First-principles data

formula; symmetry; system; method; remark; result; observed
tetragonal Pd2CuSn; #123; -; optB88-vdW; -; "DOS near E_F (about ±0.2 eV) 0.443 states/eV per atom; average v_F 6.379 10⁵ m/s"; -
tetragonal Gd2Li2In; #127; -; HSE12s; -; "DOS near E_F (about ±0.2 eV) 0.492 states/eV per atom; spin polarization around the Fermi energy -21.58 %; max. atomic spin moment m_s 7.533 μB"; -
tetragonal FeAu; #123; -; rSCAN; -; "DOS near E_F (about ±0.2 eV) 0.564 states/eV per atom; spin polarization around the Fermi energy -56.44 %; max. atomic spin moment m_s 3.112 μB"; FeAu (P4/mmm): ordered moment = 2.5 μB (film, for Fe)
monoclinic GePb5C2; #6; -; GGA-PBEsol; doubtful: the k-mesh, or the interpolation on it, may be too coarse; DOS near E_F (about ±0.2 eV) 0.407 states/eV per atom; -
CaNiO3; Pm-3m; -; AM05+U; doubtful; "DOS near E_F (about ±0.2 eV) 0.483 states/eV per atom; max. atomic spin moment m_s 0.951 μB"; -
NaRuO3; P21/m; -; TPSS; -; "DOS near E_F (about ±0.2 eV) 0.386 states/eV per atom; spin polarization around the Fermi energy 96.52 %; max. atomic spin moment m_s 0.597 μB"; -
tetragonal Ba2Ag4Sn3Pb; #115; -; HSE; -; DOS near E_F (about ±0.2 eV) 0.370 states/eV per atom; -
Y4PtGa3; Imm2; at 0.5 GPa; HSE; -; DOS near E_F (about ±0.2 eV) 0.449 states/eV per atom; -
Co2LiSi; Fm-3m; -; GGA-PBEsol; -; "DOS near E_F (about ±0.2 eV) 0.590 states/eV per atom; average v_F 3.784 10⁵ m/s; G_VRH 126.6 GPa; E_VRH 310.8 GPa; stiffness matrix element C11 333.7 GPa; stiffness matrix element C12 118.1 GPa"; -
rhombohedral In4BAs4Sb; #160; -; r²SCAN; -; DOS near E_F (about ±0.2 eV) 0.062 states/eV per atom; -
monoclinic La2V2C3; #12; at the lattice parameters of La2Cr2C3; GGA-PBEsol; -; DOS near E_F (about ±0.2 eV) 0.554 states/eV per atom; -
cubic Cr6NiPt; #200; -; GGA-PBEsol; -; DOS near E_F (about ±0.2 eV) 1.496 states/eV per atom; -
In4Pb; P-3m1; -; DFT-LDA; -; DOS near E_F (about ±0.2 eV) 0.442 states/eV per atom; -
hexagonal titanium monoxide; #189; (0001) plane strained biaxially by -1.5%; DFT-LDA; doubtful: the average over energy may be far from the value at the Fermi level itself, and can even change the other way; DOS near E_F (about ±0.2 eV) 0.180 states/eV per atom; -
monoclinic Sr2Au2InGa5; #5; at the lattice parameters of Sr2Zn2InGa5; GGA-PBEsol; -; DOS near E_F (about ±0.2 eV) 0.373 states/eV per atom; -
rhombohedral Hf2Mo3; #166; -; GGA-PBEsol; -; DOS near E_F (about ±0.2 eV) 0.905 states/eV per atom; -
orthorhombic Mo3C2; #63; at the lattice parameters of Fe3C2; HISS; doubtful: it relaxed to a cell whose proportions differ from the given one's by over 8%; DOS near E_F (about ±0.2 eV) 0.260 states/eV per atom; -
tetragonal OsAl2B2; #127; -; r²SCAN; -; "DOS near E_F (about ±0.2 eV) 0.223 states/eV per atom; G_VRH 133.3 GPa; E_VRH 337.4 GPa; stiffness matrix element C11 564.3 GPa; stiffness matrix element C12 121.7 GPa; stiffness matrix element C13 93.98 GPa"; -
tetragonal YPdAl5; #123; -; r²SCAN; -; DOS near E_F (about ±0.2 eV) 0.288 states/eV per atom; -
orthorhombic copper(I) telluride; #63; (010) plane strained biaxially by -2%; DFT-LDA; -; DOS near E_F (about ±0.2 eV) 0.447 states/eV per atom; -
orthorhombic La2Au4Zn2AlGa; #21; -; r2SCAN+SOC; doubtful: the k-mesh, or the interpolation on it, may be too coarse; DOS near E_F (about ±0.2 eV) 0.591 states/eV per atom; -
orthorhombic Y5P4S; #71; -; PBEsol+U; -; DOS near E_F (about ±0.2 eV) 0.177 states/eV per atom; -
Yb2PdPtSb2; P-4m2; -; DFT-LDA; doubtful: the average over energy may be far from the value at the Fermi level itself, and can even change the other way; DOS near E_F (about ±0.2 eV) 4.832 states/eV per atom; -
hexagonal HfZrSbP; #187; at the lattice parameters of HfZrAsP; r²SCAN; -; "DOS near E_F (about ±0.2 eV) 0.208 states/eV per atom; G_VRH 92.51 GPa; E_VRH 236.6 GPa; stiffness matrix element C11 250.5 GPa; stiffness matrix element C12 122.4 GPa; stiffness matrix element C13 146.4 GPa"; -